First-principles data

Q: What does PBE give for half-Heusler NiHfSi ((001) biaxial strain, ε = -1.5%) (remark: without LO-TO splitting)?
A: The highest Γ-point phonon frequency is 316 cm^-1.

Task: estimate the PW91 result for CrNaSe2 (R-3m).
Answer: highest spin magnetic moment among all atomic sites 3.033 μB
Experiment gives CrNaSe2 (R-3m) an ordered moment of 2.36 μB (for Cr, powder neutron diffraction).

Q: What does r²SCAN+D3(BJ)-ATM give for YScSi2O7 (C2) (+3.6% biaxial strain in the (001) plane, other dimensions held)?
A: The harmonic mean of the directional hole effective masses is 2.212 m₀.

Q: What does PBE0@PBE give for ZnPbSSe (P3m1) (under uniaxial strain of +0.75% in the [1-100] direction) (remark: doubtful: the step to a band edge, which was taken from another method's bands, may not hold here)?
A: The calculated band gap is 0.98 eV.

Task: estimate the GFN1-xTB (tight binding) result for R8 Ge (R-3) ((0001) biaxial strain, ε = +0.8%).
Answer: E_strained − E_unstrained 1.036 meV per atom and average of the two in-plane principal stresses (tension taken as positive) 0.968 GPa

Task: estimate the HSE06@PBE result for ordered Ga0.5Al0.5N (Pm) ((010) biaxial strain, ε = -1.2%).
Answer: calculated band gap 4.39 eV

Q: What does PBE give for perovskite-type Rh3GdB?
A: The calculated band gap is 0.00 eV.
Experimentally, it has a band gap of 0 eV (metallic, no gap).

Q: What does PBE give for ordered WGe0.5Si1.5 (Amm2) (under uniaxial strain of -2% in the [100] direction)?
A: The volume is 13.9 Å^3/atom.